Simulation summary

According to r2SCAN, ScVGe [P4/nmm] has a DOS at the Fermi level of 0.48 per eV per atom.
At the r2SCAN level, CsGd2F7 [Cmmm] shows an average net Bader charge per Cs atom of 0.94 e, an average net Bader charge per Gd atom of 2.35 e and an average net Bader charge per F atom of -0.81 e.
At the HSE06 level, FrCrMo2O8 [P-3m1] shows a computed band-gap energy of 4.19 eV.
At the r2SCAN level, FeCo3Ir [C2/m] shows a formation energy of 0.00 eV/atom.
According to r2SCAN, La3Ag2Zn2Si4 [Immm] has an optical reflectivity R at 450 nm of 50 %, an optical reflectivity R at 550 nm of 51 %, an optical reflectivity R at 633 nm of 50 % and an optical reflectivity R at 650 nm of 49 %.
At the r2SCAN level, RbSb(AsO4)2 [R-3] shows a computed minimum vertical band gap in the presence of SOC of 3.44 eV.
According to r2SCAN+U+rVV10, MgV2Cl6 [C2/m] has an intralayer electron effective mass of 3.7 m0, an electron effective mass for density of states calculations of 6.9 m0, an effective DOS N_c (T = 300 K) of 4.6e+20 per cm³, an energy separation to the next conduction band of the same spin of 0.02 eV, a hole effective mass m_h* of 13 m0 and an in-plane hole mass of 12 m0.
According to r2SCAN, In2Mo15Se19 [R-3c] has an In 5s projected DOS at the Fermi level (states/eV per In atom) of 0.053, an In 5p projected DOS at the Fermi level (states/eV per In atom) of 0.082, a Mo 4d projected DOS at the Fermi level (states/eV per Mo atom) of 0.76 and a Se 4p projected DOS at the Fermi level (states/eV per Se atom) of 0.33.
At the r2SCAN level, Pd4GaBi5 [C2/m] shows a first-neighbor distance r(Pd–Ga) of 2.59 Å and a first-neighbor distance r(Pd–Bi) of 2.80 Å.
At the r2SCAN level, MnAu5 [P4/mmm] shows a ρλ along the worst axis of 10.6 ×10⁻¹⁶ Ω m² and a spin polarisation of the current of 28 %.
At the r2SCAN+U+rVV10 level, Cs3CoCl7 [P21/c] shows a modulus of elasticity in shear of 8.7 GPa, an elastic modulus (E) of 22.7 GPa, a Poisson's ratio (μ) of 0.30, a ρ_calc of 3.54 g/cm3, an incompressibility K of 19.2 GPa and a universal anisotropy factor A_U of 1.0.
According to r2SCAN, Zr9Re4B [P63/mmc] has a Re(ε) at 633 nm of 7.8 and an imaginary permittivity ε″ at 633 nm of 27.
According to r2SCAN, LiRhPtGa [F-43m] has a L* value of 80, an a* value of 1, a CIELAB b* of 2 and a CIELAB chroma C* of 2.
According to r2SCAN, ScCoSi2 [Cmcm] has a first-neighbor distance r(Co–Si) of 2.32 Å and a first-neighbor distance r(Sc–Co) of 2.58 Å.
According to r2SCAN, Ti4VS8 [C2/m] has a DOS at the Fermi level of 0.41 per eV per atom.
At the r2SCAN level, SrIr3Si2 [P6/mmm] shows a first-neighbor distance r(Ir–Si) of 2.44 Å and a first-neighbor distance r(Sr–Si) of 3.28 Å.
According to r2SCAN+rVV10, C11H17Cl3O4 [P21] has a C 2p orbital occupancy per atom of 2.7, a centre of gravity of the occupied C 2p states with respect to the top of the valence band of -4.39 eV, a H 1s orbital occupancy per atom of 0.7, a centre of gravity of the occupied H 1s states with respect to the top of the valence band of -4.73 eV, an O 2p orbital occupancy per atom of 4.7 and a centre of gravity of the occupied O 2p states with respect to the top of the valence band of -3.26 eV.
According to r2SCAN, YPd2Sn [P63/mmc] (remark: metallic, and in good metals electrons carry most of the heat) has a Pugh ratio (K/G) of 2.49, a P-wave velocity V_P of 4.52 km/s, a transverse sound velocity of 2.31 km/s, an average acoustic velocity of 2.59 km/s, a Debye temperature T_D of 283 K and a κ_min of 0.69 W m-1 K-1. In the lab, YPd2Sn (cubic L21 Heusler, Fm-3m) shows a Debye temperature of 210 K (ceramic, calorimetric, relaxation calorimetry).
At the r2SCAN level, MgSn(PO4)2 [C2/m] shows a Pugh ratio (K/G) of 1.35, a P-wave velocity V_P of 6.62 km/s, a transverse sound velocity of 4.04 km/s, an average acoustic velocity of 4.46 km/s, a Debye temperature T_D of 590 K and a κ_min of 1.6 W m-1 K-1.
According to r2SCAN, CaScSi2 [Amm2] has a ρλ along the worst axis of 80.6 ×10⁻¹⁶ Ω m².
At the r2SCAN+rVV10 level, Rb2ZrI4Br2 [I4/mmm] shows an ab-plane effective electron mass of 0.85 m0.
According to r2SCAN+rVV10, K2Ac2NpS6 [C2/m] has a K 3p orbital occupancy per atom of 6.0, a centre of gravity of the occupied K 3p states with respect to the top of the valence band of -13.12 eV, an Ac 6d orbital occupancy per atom of 1.7, an Ac 5f orbital occupancy per atom of 0.5, a centre of gravity of the occupied Ac 5f states with respect to the top of the valence band of -2.50 eV and a Np 6d orbital occupancy per atom of 2.3.
According to r2SCAN, corundum-type thallium(III) oxide has a volume-normalized absorption cross section of a small nanosphere in water (400–700 nm) of 8.0 μm²/μm³ and a volume-normalized absorption cross section of a small nanosphere in water (700–1350 nm) of 3.8 μm²/μm³.
At the r2SCAN level, Ni2Pt5Zn [Pbam] shows an average net Bader charge per Ni atom of 0.48 e, an average net Bader charge per Pt atom of -0.33 e and an average net Bader charge per Zn atom of 0.70 e.